First-principles data

| Compound | Symmetry | Method | Remark | Result | observed |
|---|---|---|---|---|---|
| SnGe<sub>2</sub>SSe<sub>2</sub> | P3m1 | r²SCAN+rVV10 | doubtful: the gap is so narrow that the bands may be inverted | hole mass (harmonic mean over directions) 0.188 m_e | - |
| galena (PbS) | Fm-3m | GGA-PBE | - | lattice constant a 6.005 Å; density 7.339 g/cm³; mean distance to the nearest neighbour 3.003 Å; mean distance from S to its 6 nearest neighbours 3.003 Å | a = 5.94 Å (295 K, synchrotron X-ray powder diffraction), density 7.6 g/cm³ (galena) |